DFT results

## Hf2S (space group P-3m1)
PBEsol + spin-orbit coupling results
resistivity ρa at T = 300 K: 36 uOhm cm
ρc(300 K): 15 uOhm cm

## Y3Ir2In3 (space group P-62m)
r2SCAN meta-GGA results
resistivity ρa at T = 300 K: 59 uOhm cm
ρc(300 K): 46 uOhm cm

## SnLa3Te2 (space group Immm, #71)
r2SCAN meta-GGA results
resistivity ρa at T = 300 K: 30 uOhm cm
resistivity ρb at T = 300 K: 26 uOhm cm
ρc(300 K): 28 uOhm cm

## NiFe2V (space group P4/mmm, #123)
DFT (PBEsol) results
resistivity ρa at T = 300 K: 18 uOhm cm
ρc(300 K): 18 uOhm cm

## InMgTm (space group P-62m, #189)
r2SCAN meta-GGA results
resistivity ρa at T = 300 K: 39 uOhm cm
ρc(300 K): 17 uOhm cm

## SnP3 (space group R-3m)
r2SCAN meta-GGA results
resistivity ρa at T = 300 K: 38 uOhm cm
ρc(300 K): 17 uOhm cm

## PtMnTi2 (space group P4/mmm, #123)
PBEsol + spin-orbit coupling results
resistivity ρa at T = 300 K: 33 uOhm cm
ρc(300 K): 48 uOhm cm

## Sc4AsTe3 (space group Cmmm, #65)
r2SCAN meta-GGA results
resistivity ρa at T = 300 K: 62 uOhm cm
resistivity ρb at T = 300 K: 43 uOhm cm
ρc(300 K): 37 uOhm cm

## Sc4Sn2CN (space group P-3m1)
r2SCAN meta-GGA results
resistivity ρa at T = 300 K: 16 uOhm cm
ρc(300 K): 300 uOhm cm

## trigonal V6C5
DFT (PBEsol) results
resistivity ρa at T = 300 K: 48 uOhm cm
ρc(300 K): 85 uOhm cm

## Cr2SrAs2 (space group I4/mmm, #139)
DFT (PBEsol) results
resistivity ρa at T = 300 K: 31 uOhm cm
ρc(300 K): 290 uOhm cm
experimental value: resistivity 48 μΩ cm (in the basal plane, 300 K, four-probe), resistivity 430 μΩ cm (along c, 300 K, two-probe with soldered Sn contacts)

## AlCo8 (space group I4/mmm, #139)
DFT (PBEsol) results
resistivity ρa at T = 300 K: 4.3 uOhm cm
ρc(300 K): 4.2 uOhm cm

## Al8Si (space group I4/mmm, #139)
r2SCAN meta-GGA results
resistivity ρa at T = 300 K: 4.3 uOhm cm
ρc(300 K): 4.5 uOhm cm

## Ti2BN (space group Cmcm, #63)
r2SCAN meta-GGA results
resistivity ρa at T = 300 K: 31 uOhm cm
resistivity ρb at T = 300 K: 32 uOhm cm
ρc(300 K): 23 uOhm cm

## GaPt5Ti (space group P4/mmm, #123)
PBEsol + spin-orbit coupling results
resistivity ρa at T = 300 K: 13 uOhm cm
ρc(300 K): 36 uOhm cm

## Cu8Rh (space group I4/mmm, #139)
r2SCAN meta-GGA results
resistivity ρa at T = 300 K: 4.4 uOhm cm
ρc(300 K): 4.7 uOhm cm

## TiPr3Sb5 (space group P6_3/mcm, #193)
r2SCAN meta-GGA results
resistivity ρa at T = 300 K: 100 uOhm cm
ρc(300 K): 28 uOhm cm

## RhZr (space group Pnma, #62)
r2SCAN meta-GGA results
resistivity ρa at T = 300 K: 30 uOhm cm
resistivity ρb at T = 300 K: 28 uOhm cm
ρc(300 K): 41 uOhm cm

## PrZn3 (space group Pnma)
r2SCAN meta-GGA results
resistivity ρa at T = 300 K: 91 uOhm cm
resistivity ρb at T = 300 K: 100 uOhm cm
ρc(300 K): 83 uOhm cm

## Nb2CP MAX phase
r2SCAN meta-GGA results
resistivity ρa at T = 300 K: 19 uOhm cm
ρc(300 K): 16 uOhm cm

## Ti2GeN (space group P6_3/mmc, #194)
r2SCAN meta-GGA results
resistivity ρa at T = 300 K: 15 uOhm cm
ρc(300 K): 42 uOhm cm

## Zr5Hf (space group P6/mmm, #191)
PBEsol + spin-orbit coupling results
resistivity ρa at T = 300 K: 38 uOhm cm
ρc(300 K): 36 uOhm cm

## Pt2YB2C (space group I4/mmm, #139)
r2SCAN meta-GGA results
resistivity ρa at T = 300 K: 46 uOhm cm
ρc(300 K): 44 uOhm cm

## Cu6ZnGa (space group P-6m2)
r2SCAN meta-GGA results
resistivity ρa at T = 300 K: 5.2 uOhm cm
ρc(300 K): 3.5 uOhm cm

## orthorhombic Mo2C
r2SCAN meta-GGA results
resistivity ρa at T = 300 K: 31 uOhm cm
resistivity ρb at T = 300 K: 43 uOhm cm
ρc(300 K): 30 uOhm cm
experimental value: resistivity 71 μΩ cm (orthorhombic), resistivity 57 μΩ cm (orthorhombic)

## InZn2Rh4Hf (space group P4/mmm, #123)
PBEsol + spin-orbit coupling results
resistivity ρa at T = 300 K: 8.7 uOhm cm
ρc(300 K): 7.4 uOhm cm

## AgMgLa (space group P-62m, #189)
r2SCAN meta-GGA results
resistivity ρa at T = 300 K: 110 uOhm cm
ρc(300 K): 55 uOhm cm

## Sc4HfN4 (space group R-3m)
PBEsol + spin-orbit coupling results
resistivity ρa at T = 300 K: 17 uOhm cm
ρc(300 K): 92 uOhm cm

## D022 Al3Hf (space group I4/mmm, #139)
PBEsol + spin-orbit coupling results
resistivity ρa at T = 300 K: 9.8 uOhm cm
ρc(300 K): 11 uOhm cm

## Al3Dy (space group P6_3/mmc, #194)
r2SCAN meta-GGA results
resistivity ρa at T = 300 K: 15 uOhm cm
ρc(300 K): 10 uOhm cm

## hexagonal TaSi2
PBEsol + spin-orbit coupling results
resistivity ρa at T = 300 K: 41 uOhm cm
ρc(300 K): 24 uOhm cm
experimental value: resistivity 40.1 μΩ cm (CrSi2 type, single crystal, in the basal plane, 298 K), resistivity 20.2 μΩ cm (single crystal, along c, 293 K)

## CaBe2Ge2-type Ni2NdAs2
r2SCAN meta-GGA results
resistivity ρa at T = 300 K: 27 uOhm cm
ρc(300 K): 36 uOhm cm